Calculations on NdInSb2 (Cmcm) with r²SCAN+rVV10 yield an energy of formation of -0.76 eV per atom. With optB86b-vdW, we obtain for PtTeI8 (P2) an energy of formation of -0.10 eV per atom. With r²SCAN, we obtain for LiFeTe2 (I-42d) a density of 4.48 g/cm³, an energy above competing phases of 58 meV/atom and a cohesive energy of 3.15 eV/atom. With r²SCAN+U, we obtain for ZrMo2O8 (P213) a shear modulus of 30.6 GPa and a Young's modulus of 82 GPa. As measured, HfB2 (P6/mmm) has a density of 11.2 g/cm³ (ceramic, bulk density) and a cohesive energy of 494 kcal/mol, or 7.14 eV per atom (derived from formation enthalpy at 298 K). With r²SCAN, we obtain for AlB2-type HfB2 (P6/mmm) a density of 11.21 g/cm³, a cohesive energy of 7.32 eV/atom and a states at Fermi level of 0.09 per eV per atom. With r²SCAN+rVV10, we obtain for MgSnSe3 (P42/mnm) a net moment of 0.00 μB per atom. Experimentally, Hg3Te2Br2 (cubic, I213) has a band gap of 2.7 eV. Calculations on Hg3Te2Br2 (C2) with r²SCAN with spin-orbit coupling yield a band gap with spin-orbit coupling in r2SCAN of 1.84 eV. Calculations on SrSn3O4 (P-62c) with r²SCAN yield an energy of formation of -1.83 eV per atom. With HSE, we obtain for Cu2ZnO2 (P41212) a computed least direct gap of 1.76 eV. Calculations on W3Ru4B3 (P63mc) with r²SCAN yield an energy of formation of -0.23 eV per atom. With GGA-PBE, we obtain for Cr3RhS6 (P-1) a largest atomic moment of 2.53 μB, a magnetisation of 0.00 T and a lead of parallel spins over the best other order of -20 meV per magnetic atom. With r²SCAN+rVV10, we obtain for Cs2HgGeTe4 (I-42m) an energy of formation of -0.66 eV per atom. With r²SCAN linear response, Monte Carlo, we obtain for LiMnNiSi (F-43m) (transition: Curie) a Curie temperature by linear response of 1338 K. Calculations on RaPd2As2 (I4/mmm) with r²SCAN yield a net moment of 0.00 μB per atom. Calculations on Al2V3Mo7O18 (P1) with HSE yield a largest atomic moment of 1.52 μB and a magnetisation of 0.04 T. With r²SCAN, we obtain for Mn4Sc3N8 (R-3m) a density of 5.21 g/cm³, an energy above competing phases of 81 meV/atom, a cohesive energy of 5.33 eV/atom and a states at Fermi level of 0.12 per eV per atom. With r²SCAN, we obtain for Zr2Al (Fddd) an energy of formation of -0.34 eV per atom. With HSE, we obtain for KTlMg2F6 (Fm-3m) a computed least direct gap of 6.43 eV, a density of 5.03 g/cm³ and an energy above competing phases of 11 meV/atom. With r²SCAN+U, we obtain for Ba2Co2O5 (Pba2) a computed band gap of 1.58 eV. Calculations on VRhSb (F-43m) with r²SCAN yield a largest atomic moment of 1.73 μB, a magnetisation of 0.00 T, a size of the spin polarisation at Fermi level of 0.0 % and a lead of parallel spins over the best other order of -79 meV per magnetic atom. Calculations on NaEuMo2O8 (I-4m2) with the Hubbard-I limit (on PBEsol, with multiplets scaled to measurement) yield a charge-transfer energy from the filled bands to the 4f shell of 3.4 eV and a valence of the lanthanide in the Hubbard-I limit of 3. With r²SCAN+D4, we obtain for W2TeSeS2 (Pmn21) a net moment of 0.00 μB per atom. In experiments on PbTeO3 (C2/c), the volume is 17.46 Å³/atom (295 K, diffraction). With GGA-PBE, we obtain for tetragonal PbTeO3 a volume of 18.8 Å³ per atom. With r²SCAN, we obtain for MgVMnH6 (F-43m) an energy of formation of -0.13 eV per atom.